Simulation summary

When rhombohedral PtAlO2 in R-3m, no. 166 is calculated with r²SCAN, the average volume per atom is 10.4 Å^3/atom.
In experiments on Nb2O5 (C2/m), the volume is 14.64 Å³/atom (diffraction). When R-Nb2O5 in C2/m is calculated with r²SCAN, the average volume per atom is 14.0 Å^3/atom.
We ran rVV10 on monoclinic Ti2MoS5Se in Cm, no. 8 and found that its average volume per atom is 19.5 Å^3/atom.
Experimentally, unstrained Se (P3121) has a volume of 27.26 Å³/atom (diffraction). We ran HSE06+D3 on trigonal selenium in P3121, no. 152 (under uniaxial strain of -0.75% in the [1-100] direction) and found that its average volume per atom is 29.5 Å^3/atom.
We ran HISS on tetragonal Mo2Ag2Cu in I4mm, no. 107 and found that its average volume per atom is 15.2 Å^3/atom.
Experiment gives CdSe (P63mc) a volume of 28.05 Å³/atom (diffraction). When tetragonal cadmium selenide (CdSe) in P42/mnm, no. 136 is calculated with r2SCAN+D4, the average volume per atom is 30.0 Å^3/atom.
Experimentally, ZnTe (F-43m) has a volume of 28.22 Å³/atom (diffraction). When tetragonal zinc telluride (ZnTe) in I4/m, no. 87 is calculated with GGA-PBEsol, the average volume per atom is 33.3 Å^3/atom.
We ran GGA-PBEsol on VSi in Pnma and found that its average volume per atom is 12.8 Å^3/atom.
When YInSc2Ga2N6 in Cm is calculated with HSE, the average volume per atom is 12.4 Å^3/atom.
When trigonal MgCd3S3Se in P3m1, no. 156 (-2.4% equibiaxial strain in (0001)) is calculated with r²SCAN, the average volume per atom is 24.9 Å^3/atom.
When orthorhombic Pd4Ga in Cmmm, no. 65 is calculated with r2SCAN+rVV10, the average volume per atom is 15.6 Å^3/atom.
When Ba2SrAs2 in P-3m1 is calculated with WC, the average volume per atom is 35.4 Å^3/atom.
When monoclinic K6Cd3O in C2/m, no. 12 is calculated with HSE03, the average volume per atom is 40.6 Å^3/atom.
We ran EAM (force field) on tetragonal CoNi2 in I4/mmm, no. 139 (+0.5% equibiaxial strain in (001)) and found that its average volume per atom is 11.8 Å^3/atom.
We ran PET-MAD-S 1.6 (machine-learned potential) on tetragonal Cu2CdSnTe4 in I-42m, no. 121 (under uniaxial strain of +2.25% in the [100] direction) and found that its average volume per atom is 30.5 Å^3/atom.
When Sr2Bi2O7 in Imma (-0.8% uniaxial strain along [001]) is calculated with CHGNet 0.3.0 (machine-learned potential), the average volume per atom is 15.7 Å^3/atom.